Ba2O(OH)2 (C2/m) | the RPA on the volume (on r2SCAN's orbitals) | RPA equilibrium volume: 15.35 Å³/atom
Th₃Sn₂N₂ (No. 12) | the RPA on the volume (on r2SCAN's orbitals) | RPA equilibrium volume: 24.52 Å³/atom
K₂Ga₂Sb₂O₇ (No. 164) | the RPA on the volume (on r2SCAN's orbitals) | RPA equilibrium volume: 18.00 Å³/atom
Cu6I5Br (Cm) | the RPA on the volume (on r2SCAN's orbitals) | RPA equilibrium volume: 26.85 Å³/atom
Ca₂Cu₇Al₃ (No. 10) | the RPA on the volume (on r2SCAN's orbitals) | RPA equilibrium volume: 16.02 Å³/atom
magnesium scandium sulfide (No. 227) | the RPA on the volume (on r2SCAN's orbitals) | RPA equilibrium volume: 21.36 Å³/atom; vs experimental value: volume 21.43 Å³/atom (diffraction)
Li3TlCl6 (R3) | the RPA on the volume (on r2SCAN's orbitals) | RPA equilibrium volume: 20.51 Å³/atom
MgHfO3 (R3c) | the RPA on the volume (on r2SCAN's orbitals) | RPA equilibrium volume: 11.31 Å³/atom
TiO(SO4)·H2O (P212121) | the RPA on the volume (on r2SCAN's orbitals) | RPA equilibrium volume: 10.82 Å³/atom
LiMgAs (No. 216) | the RPA on the volume (on r2SCAN's orbitals) | RPA equilibrium volume: 19.61 Å³/atom
BaTa6O16 (Amm2) | the RPA on the volume (on r2SCAN's orbitals) | RPA equilibrium volume: 13.04 Å³/atom
Th2B2C3 (Pnnm) | the RPA on the volume (on r2SCAN's orbitals) | RPA equilibrium volume: 13.56 Å³/atom
Mg₂ZnN₂ (No. 139) | the RPA on the volume (on r2SCAN's orbitals) | RPA equilibrium volume: 12.02 Å³/atom
Ti₂Cu₂Be₁₅ (No. 166) | the RPA on the volume (on r2SCAN's orbitals) | RPA equilibrium volume: 9.18 Å³/atom
MgHfF₆ (No. 225) | the RPA on the volume (on r2SCAN's orbitals) | RPA equilibrium volume: 15.61 Å³/atom
Fe₅B₆ (No. 65) | the RPA on the volume (on r2SCAN's orbitals) | RPA equilibrium volume: 8.01 Å³/atom
thortveitite-type zinc pyrovanadate | the RPA on the volume (on r2SCAN's orbitals) | RPA equilibrium volume: 12.30 Å³/atom; vs experimental value: volume 12.71 Å³/atom (diffraction)
Ca₃SbN (No. 221) | the RPA on the volume (on r2SCAN's orbitals) | RPA equilibrium volume: 22.73 Å³/atom; vs experimental value: volume 22.87 Å³/atom (diffraction)
Na₂MgSiO₄ (No. 7) | the RPA on the volume (on PBEsol's orbitals) | RPA equilibrium volume: 12.70 Å³/atom; vs experimental value: volume 12.65 Å³/atom (diffraction)
Nb₅Te (No. 65) | the RPA on the volume (on r2SCAN's orbitals) | RPA equilibrium volume: 18.33 Å³/atom
CsLi₂(OH)₃ (No. 63) | the RPA on the volume (on r2SCAN's orbitals) | RPA equilibrium volume: 11.67 Å³/atom
NaBiO₂ (No. 15) | the RPA on the volume (on PBEsol's orbitals) | RPA equilibrium volume: 15.41 Å³/atom; vs experimental value: volume 15.60 Å³/atom (diffraction)
TaPd (P4/nmm) | the RPA on the volume (on r2SCAN's orbitals) | RPA equilibrium volume: 16.22 Å³/atom
Hf2MoO6 (P-1) | the RPA on the volume (on r2SCAN's orbitals) | RPA equilibrium volume: 11.07 Å³/atom